{"compound": "Co3NiSi8", "space_group": "Cmmm", "system": "+0.8% biaxial strain in the (001) plane", "method": "PBEsol", "cell volume per atom [Å3/atom]": 12.7}
{"compound": "pyrite-type TiO₂", "space_group": "Pa3̄, cubic", "system": "at 8 gigapascals", "experiment": "TiO2 (P42/mnm) at ambient pressure: volume = 10.38 Å³/atom (diffraction)", "method": "rigid-ion Morse (force field)", "cell volume per atom [Å3/atom]": 9.6}
{"compound": "cubic Cu₄NH", "space_group": "P4̄3m, cubic", "system": "+2.4% equibiaxial strain in (001)", "method": "PET-OMat-S (machine-learned potential)", "cell volume per atom [Å3/atom]": 10.9}
{"compound": "Y4PO4Cl", "space_group": "C2/m", "method": "SevenNet-l3i5 (machine-learned potential)", "cell volume per atom [Å3/atom]": 17.5}
{"compound": "monoclinic NiCoSi₄", "space_group": "C2/m, monoclinic", "method": "PET-OMat-S (machine-learned potential)", "cell volume per atom [Å3/atom]": 12.9}
{"compound": "rhombohedral CSi₅N₈", "space_group": "R3̄m, rhombohedral", "method": "GFN1-xTB (tight binding)", "cell volume per atom [Å3/atom]": 8.5}
{"compound": "trigonal FeBN₂", "space_group": "P3̄m1, trigonal", "system": "at 4 gigapascals", "method": "rev-vdW-DF2", "cell volume per atom [Å3/atom]": 9.0}
{"compound": "monoclinic Au₂In₂O₃S₃", "space_group": "C2, monoclinic", "method": "PBEsol", "cell volume per atom [Å3/atom]": 17.6}